Calculated properties

Na2NBr in P-6m2, neutral Na-site vacancy (next to 6 Br), periodic cell with 32 atoms by PBEsol -> near-Fermi-level density of states (DOS, window half-width ≈ 0.4 eV) 0.330 states/eV per atom
(0 0 1) Pd4Se surface in P-42_1c, film thickness 11.3 Å by r²SCAN -> near-Fermi-level density of states (DOS, window half-width ≈ 0.2 eV) 0.606 states/eV per atom
HfSn2Se6 in C2/m, sheet, 1 layer by MACE-MPA-0 (machine-learned potential) (remark: doubtful: it includes the strain energy of another functional's geometry) -> ΔEf -0.7 eV/atom
Co3PdSi4 in R3 by PBEsol -> volume 11 Å3/atom
(1 1 1) Ca3Sr surface in Pm-3m, film thickness 6.4 Å by LDA -> surface energy γ 0.6 J/m²
ZnSe, (110) film, approximately 8 Å thick, with O on the outermost Se sites by PBEsol -> electron affinity 5.0 eV
(0001) hcp Ir surface in P6_3/mmc, film thickness 6.7 Å by r²SCAN (remark: doubtful: it includes the strain energy of another functional's geometry) -> surface energy γ 2.4 J/m²
SnGeS4 in P3m1, substitutional Cl impurity at the S site (site 2 of 4), x_Cl = 6.25% by r²SCAN+D3(BJ) -> a-axis lattice constant 3.551 Å, unit cell dimension c 11.84 Å, average distance from the dopant site to its 3 nearest neighbors 2.656 Å, relative change in volume per atom 1.129 %
zinc-blende BP in F-43m, (110) surface, 8.0 Å film by PBE -> valence band maximum below the vacuum level 5.7 eV
Li2TaNbO6 in R3, substitutional Hg impurity at the Li site (site 1 of 2), 1/8 substitution by PBE -> a-axis lattice constant 5.292 Å, unit cell dimension c 13.95 Å, average distance from the dopant site to its 6 nearest neighbors 2.516 Å, relative change in volume per atom 3.943 %
ZrSe2 in P2_1/c, substitutional Nb impurity at the Zr site, x_Nb = 25% by PBEsol (remark: doubtful: the moment doesn't fit the electron count, so bands are partly filled on this k-mesh) -> total magnetic moment per cell 0.812 μB, largest atomic spin magnetic moment 0.413 μB
GaAlN2 in P3m1, (11-20) surface, 6.3 Å film by PBE -> electron affinity 3.7 eV
Sn3SiGe4 in P3m1, substitutional Sb impurity at the Si site, 1/4 substitution by r²SCAN (remark: doubtful) -> total magnetic moment per cell 0.001 μB, largest atomic spin magnetic moment 0.000 μB
Hf4SeS3Te4, sheet by PBEsol -> a-axis lattice constant 7.496 Å, vertical distance between the top and bottom atoms 3.397 Å
(11-20) Mg2CdZnS4 surface in R-3m, film thickness 3.7 Å by LAK -> valence band maximum below the vacuum level 6.7 eV
LiSiNO in Pca2_1 by HSE06@PBE -> calculated band gap 7.1 eV
Se in Cmmm by PET-OMat-S (machine-learned potential) -> volume 23 Å3/atom [experiment: Se (P21/c): volume = 29.25 Å³/atom (150 K, diffraction)]
L12 Au3Ni in Pm-3m, (111) surface, 4.6 Å film by EAM (force field) -> surface energy γ 1.0 J/m²
ZrGe2SiO8 in Cmmm, (010) surface, 9.6 Å film by HSE06@PBE -> electron affinity 4.4 eV
ReSSe in P-3m1 by PBE+D3(BJ) -> a-axis lattice constant 3.142 Å, unit cell dimension c 12.51 Å, theoretical density 9.228 g/cm³, average nearest-neighbor distance 2.432 Å, mean layer spacing 6.254 Å
CsCrCl3 in C2/m, (010) surface, 7.1 Å film by PBEsol (remark: not the ground state) -> net spin moment 0.8 μB per atom
CoPt2Ni in Pmmm by MACE-MPA-0 (machine-learned potential) -> wavenumber of the lowest-lying optical phonon at the Brillouin zone centre (negative if imaginary) 82.28 cm-1
CsK3Cl4 in R-3m by PBE -> volume 35 Å3/atom
Ga3Al2NP4 in Cm, neutral N-on-Al antisite (next to 4 P), 30-atom cell by SCAN -> calculated largest gap near EF 0.368 eV, calculated HOMO-LUMO gap 0.368 eV
CuPd5P2As2 in Fmm2 by PET-OMAD-S (machine-learned potential) -> VRH shear modulus G 20.56 GPa, aggregate Young's modulus Y (VRH) 58.43 GPa, highest Gamma-point phonon wavenumber of the calculated cell 385.6 cm-1, mixing energy relative to Cu3PAs and Pd3PAs in the Pmm2 structure 4.173 meV atom⁻¹
SrAg2AlSb in I4mm by PET-OMat-S (machine-learned potential) -> elastic tensor component C44 25.64 GPa
(1 1 0) CdTe surface, film thickness 4.7 Å by PBE -> valence band maximum below the vacuum level 5.4 eV [experiment: ionisation energy = 5.8 eV ((110) face)]
MgSnGeO5 in Amm2, substitutional N impurity at the O site (site 6 of 6), 1/30 substitution by PBE -> total magnetic moment per cell 1 μB, largest atomic spin magnetic moment 0.642 μB
alpha-SnSe, sheet, 4-layer by optB88-vdW -> valence band maximum below the vacuum level 4.6 eV [experiment: SnSe (orthorhombic (GeS-type, Pnma)): ionisation energy = 4.92 eV ((100) face, XPS secondary cut-off)]
galena (PbS) in Fm-3m, (001) surface, 11.8 Å film by PBE -> valence band maximum below the vacuum level 4.5 eV [experiment: PbS (Fm-3m): ionisation energy = 5 eV (photoemission threshold)]
(1 1 0) ZnSnSb2 surface in I-42d, film thickness 4.4 Å by PET-OMat-S (machine-learned potential) -> surface energy γ 0.4 J/m²
Ge2SiN4 in I-42d, neutral Ge vacancy, 28-atom cell, from the pure elements by PBE -> defect formation enthalpy ΔHf 7.8 eV